## O₂PbSn (Cmc2₁), +4.5% isotropic strain within the (001) plane
rev-vdW-DF2 results
remark: doubtful
hole mass (harmonic mean over directions): 2.099 m_e

## fcc Au
SevenNet-l3i5 (machine-learned potential) results
volume: 18 Å³ per atom
measured: volume 16.88 Å³/atom (293 K, diffraction)

## ReS₃SeW, sheet
GGA-PBE results
remark: doubtful
work function: 4.4 eV

## ClPW, sheet, in-plane ε_xx = ε_yy = +4%
GGA-PBE results
energy relative to the unstrained cell: 33.91 meV/atom
mean in-plane stress, positive in tension: 4.344 N/m